Calculated properties

| Compound | Space group | Case | Theory | Remark | Result | measured |
|---|---|---|---|---|---|---|
| trigonal Bi2Cd2Se5 | P-3m1 | - | r2SCAN+rVV10 | - | calculated VBM–CBM gap 0.48 eV | - |
| tetragonal BeCl4Eu | I4_1/a | - | r2SCAN meta-GGA | - | E_form -2.17 eV/atom | - |
| hexagonal In2Ir2SrZn | P6/mmm | - | r2SCAN meta-GGA | - | net spin moment 0.00 μB/atom | - |
| hexagonal Co8Sn4Y3 | P6_3mc | - | r2SCAN meta-GGA | the magnetic order is undecided | net spin moment 0.00 μB/atom | saturation moment per atom 0.1693 μB (polycrystal, 2 K, isothermal magnetisation) |
| Be3Ga2B2S9 | P1 | - | r2SCAN meta-GGA | - | E_form -0.85 eV/atom | - |
| cubic AsAuCa2 | Fm-3m | - | r2SCAN meta-GGA | - | net spin moment 0.00 μB/atom | - |
| cubic Ga3Ni9Ti4 | Pm-3m | - | DFT (PBE) | - | bulk modulus K 171 GPa | - |
| monoclinic CoF4Li | Cc | - | r2SCAN meta-GGA | - | ρ 3.73 g cm⁻³; cohesive energy E_c 4.14 eV/atom | - |
| orthorhombic Ag2Cs2Te4Ti | C222 | - | DFT (PBE) | - | net spin moment 0.00 μB/atom | - |
| rhombohedral BCeMg2Ni8 | R-3m | - | r2SCAN meta-GGA | - | bulk modulus K 160 GPa | - |
| sulvanite-type copper tantalum telluride | - | - | HSE06 hybrid DFT | - | calculated E_g^dir 2.28 eV | - |
| monoclinic Hf2O7W | C2 | - | DFT (PBE) | - | E_form -2.89 eV/atom | - |
| Sr2HgSn | Fm-3m | - | HSE06 hybrid DFT | - | calculated VBM–CBM gap 0.51 eV | - |
| orthorhombic F6HfSr | Cmme | - | HSE06 hybrid DFT | - | calculated VBM–CBM gap 9.65 eV | - |
| cubic AuHfIn | F-43m | - | r2SCAN meta-GGA | - | ρ 12.30 g cm⁻³; formation energy ΔE_cp relative to the most competing phases -56 meV per atom; cohesive energy E_c 4.59 eV/atom | - |
| monoclinic Li7Sn3 | P2_1/m | - | r2SCAN meta-GGA | - | volume 18.2 Å³ per atom | volume 18.36 Å³/atom (diffraction) |
| BaCaGd2O5 | Cmcm | - | DFT (PBE) | - | volume 16.2 Å³ per atom | - |
| CsPO3 | Pnma | - | DD-r2SCANH with spin-orbit coupling | - | calculated VBM–CBM gap 9.31 eV | - |
| orthorhombic CsFeMgSe3 | Cmcm | - | HSE06 hybrid DFT | - | calculated VBM–CBM gap 2.31 eV | - |
| orthorhombic CaF4Li2 | Cmcm | - | r2SCAN meta-GGA | - | net spin moment 0.00 μB/atom | - |
| monoclinic Ag5InSe4 | P2_1 | - | r2SCAN+rVV10 | - | E_form -0.23 eV/atom | - |
| cubic AsHSi | P2_13 | - | r2SCAN+rVV10 | - | E_form -0.02 eV/atom | - |
| rhombohedral As2Au3Cs3 | R-3m | - | DD-r2SCANH with spin-orbit coupling | - | offset of the lowest direct gap above the band gap computed with DD-r²SCANH 0.18 eV | - |
| KMnFeS3 | C2221 | - | r2SCAN meta-GGA | - | ρ 2.58 g cm⁻³; cohesive energy E_c 3.74 eV/atom | - |
| orthorhombic SRO | Pnma | transition: Curie | DFT (PBE) | - | local magnetic moment size in the magnetically disordered state relative to the ordered state 79 %; pressure of the spin-disordered paramagnetic state relative to the magnetically ordered state -0.5 GPa | - |
| Ca2PdPt2Be | C2/m | - | r2SCAN meta-GGA | - | ρ 9.38 g cm⁻³; formation energy ΔE_cp relative to the most competing phases 28 meV per atom; cohesive energy E_c 4.75 eV/atom; density of states at the Fermi level 0.26 per eV per atom | - |
| Na2TaNbO6 | R3 | - | PBEsol, at 300 K with vibrations | - | PBEsol volume at room temperature including vibrational effects 13.07 Å³ per atom | - |
| Be3Al2C3 | P63/mmc | - | DFT (PBE) | - | net spin moment 0.00 μB/atom | - |
| rhombohedral AlF6Gd | R-3 | - | r2SCAN meta-GGA | - | E_form -4.08 eV/atom | - |
| orthorhombic Ag2BaGeSe4 | I222 | - | HSE06 hybrid DFT | - | net spin moment 0.00 μB/atom | - |
| hexagonal Cs3GaTe3 | P-62m | - | r2SCAN+rVV10 | - | net spin moment 0.00 μB/atom | - |
| Cs2Zr(BO3)2 | R-3m | - | HSE06 hybrid DFT | - | calculated VBM–CBM gap 5.19 eV | - |